HgTlCl(100) surface (P4/nmm, #129), 10.9 Å thin film / HSE12 / calculated lowest direct band-gap energy E_dir 2.240 eV
K2NiF4-type Rb₂NiF₄, Cu-for-Ni substitution (Cu_Ni), sublattice concentration 1/4 / DD-RSH-CAM / calculated HOMO-LUMO gap 9.614 eV / total spin magnetic moment of the cell 1 μB / maximum site-projected spin moment 1.877 μB
ordered CdSe₀.₇₅Te₀.₂₅ (P-4m2, #115) / HSE06 hybrid DFT / calculated widest DOS gap near the Fermi level EF 1.297 eV / calculated HOMO-LUMO gap 1.297 eV
Mg₃AuAg₂ (P4/mmm, #123) / HSE06 hybrid DFT (remark: doubtful: it includes the strain energy of another functional's geometry) / formation energy from the elements -0.36 eV/atom
CdZn2SeTe2 (I-4m2) / DFT-LDA / electron effective mass m* 0.05 m0
MnFeAl₄(101) surface (P4/mmm, #123), 8.5 Å thin film / SevenNet-l3i5 (machine-learned potential) / E_surf 1.73 J m-2
Zr₅AlSn₃ (P6₃/mcm, #193) / HISS / electronic DOS in a window of about ±0.4 eV centered on the Fermi energy 0.501 states/eV per atom
C15 NbCo₂, Sb-for-Co substitution (Sb_Co), with 6.25% antimony / MGGAC / electronic DOS in a window of about ±0.4 eV centered on the Fermi energy 1.308 states/eV per atom
Sr₃InO (Pmma, #51), neutral vacancy on the Sr sublattice (V_Sr) (9-fold site), supercell size: 30 atoms / DFT (PBEsol) / electronic DOS in a window of about ±0.4 eV centered on the Fermi energy 0.545 states/eV per atom
BaLa2ZnO5 (I4/mcm) / r2SCAN meta-GGA / lattice parameter a 6.904 Å / lattice constant c 11.59 Å; vs expt.: a = 6.91, c = 11.598 Å (tetragonal, x-ray powder Rietveld refinement)
Y₃ZnAl₂ (P4/mmm, #123), Si-for-Al substitution (Si_Al), sublattice concentration 1/8 / WC / electronic DOS in a window of about ±0.4 eV centered on the Fermi energy 0.572 states/eV per atom
Y₄ZnN₃ (P6₃/mmc, #194) / HSE06 hybrid DFT / electronic DOS in a window of about ±0.4 eV centered on the Fermi energy 0.318 states/eV per atom
Ag₂CuAl₂(11-20) surface (R3m, #160), 8.6 Å thin film / HISS / electronic DOS in a window of about ±0.2 eV centered on the Fermi energy 0.273 states/eV per atom
GaP (P42/mnm), (100) surface, 13.3 Å film / HSE06 hybrid DFT / conduction band minimum below the vacuum level 3.69 eV; vs expt.: GaP (F-43m): electron affinity 3.4 eV ((100) face, cleaned and annealed surface, UV photoemission)
Ti2NbSn (Fm-3m), In substituting for Sn, 1 in 8 / r2SCAN meta-GGA / lattice parameter a 6.577 Å / mean dopant–neighbour distance over the 8 closest atoms 2.843 Å / lattice volume change on a per-atom basis 0.130 %
Sc₂GeTe₄ (C2/m, #12) / r2SCAN meta-GGA / lattice parameter a 15.53 Å / lattice parameter b 4.164 Å / lattice constant c 7.248 Å
InCrO3 (R-3) / PBEsol+DMFT / maximum long-time d-shell magnetic moment in the paramagnetic phase 2.928 μB / maximum short-time (τ = 0) d-shell moment 3.062 μB
1T-hafnium ditelluride, Sn-for-Hf substitution (Sn_Hf), sublattice concentration 1/9 / r2SCAN meta-GGA / electronic DOS in a window of about ±0.4 eV centered on the Fermi energy 0.228 states/eV per atom
RhPd₄Ni₄(110) surface (I4/mmm, #139), 5.6 Å thin film / r2SCAN meta-GGA / electronic DOS in a window of about ±0.2 eV centered on the Fermi energy 1.037 states/eV per atom / DOS spin polarization near EF -72.95 % / maximum site-projected spin moment 1.030 μB
Sc₃InO₂ (Pmmn, #59), Cd-for-In substitution (Cd_In), sublattice concentration 1/4 / DFT (PBEsol) / electronic DOS in a window of about ±0.4 eV centered on the Fermi energy 0.347 states/eV per atom
IrPtNi₂Si₄ (Pm, #6) / r2SCAN meta-GGA / lattice parameter a 7.886 Å / lattice parameter b 3.448 Å / lattice constant c 7.919 Å / conventional-cell β 95.61 degrees
cubic Laves phase TaCr₂, Cd-for-Ta substitution (Cd_Ta), sublattice concentration 1/8 / GAM / ΔE_sub 2.42 eV
Cu₂CoSiO₅ (C2/m, #12), neutral Si antisite on the Co site (Si_Co), supercell size: 36 atoms / HSEsol (remark: doubtful) / calculated widest DOS gap near the Fermi level EF 0.703 eV / calculated HOMO-LUMO gap 0.290 eV / total spin magnetic moment of the cell 11 μB / maximum site-projected spin moment 2.730 μB
V7Cr (I4/mmm), (100) surface, 8.3 Å film / DFT (PBEsol) / workfunction 4.86 eV
Co₂FeAl (Fm-3m, #225), Ir-for-Co substitution (Ir_Co), sublattice concentration 1/16 / PBEsol+DMFT / maximum long-time d-shell magnetic moment in the paramagnetic phase 2.581 μB / maximum short-time (τ = 0) d-shell moment 2.790 μB
YPt₃P (Pm, #6), neutral vacancy on the Pt sublattice (V_Pt) (12-fold site), 30-atom cell, chemical potentials of the pure elements / r2SCAN+SOC (remark: doubtful: it includes the strain energy of another functional's geometry) / E_f 1.73 eV
Sc4TiIn5 (P4/mmm), (110) surface, 6.6 Å film / r2SCAN meta-GGA / magnetic moment per atom 0.06 Bohr magnetons per atom
ordered InAs₀.₄Sb₀.₆(11-20) surface (R-3m, #166), 6.1 Å thin film / HISS / electronic DOS in a window of about ±0.2 eV centered on the Fermi energy 0.408 states/eV per atom
cobalt pyrophosphate (Co₂P₂O₇) (C2/m, #12) / HSE06 hybrid DFT / smallest interatomic separation 1.520 Å
Co₇Pd₄Ni₃ (P3m1, #156) / PET-OMat-S (machine-learned potential) / polycrystalline shear modulus in the Voigt-Reuss-Hill approximation 69.43 GPa / aggregate Young's modulus Y (VRH) 185.1 GPa / c11 300.0 GPa / c12 146.4 GPa / c13 114.2 GPa / c33 311.9 GPa
ordered SrCuSc₀.₇₅Al₀.₂₅N (I4mm, #107) / r2SCAN meta-GGA / formation energy from the elements -0.57 eV/atom
MgCd₂S₃ (Cm, #8), neutral vacancy on the Cd sublattice (V_Cd) (site 4 of 4), supercell size: 36 atoms / optPBE-vdW (remark: doubtful: the moment doesn't fit the electron count, so bands are partly filled on this k-mesh) / total spin magnetic moment of the cell 1.665 μB / maximum site-projected spin moment 0.193 μB